Computed values

compound; space group; system; measured; functional; V/N [Å3/atom]
cuprite Cu2O; -; under uniaxial strain of +1.5% in the [111] direction; unstrained Cu2O (Pn-3m): volume = 12.97 Å³/atom (diffraction); PET-OMAD-S (machine-learned potential); 13
SnPb3C2Ge2; Pmm2; -0.8% biaxial strain in the (001) plane; -; PBEsol; 24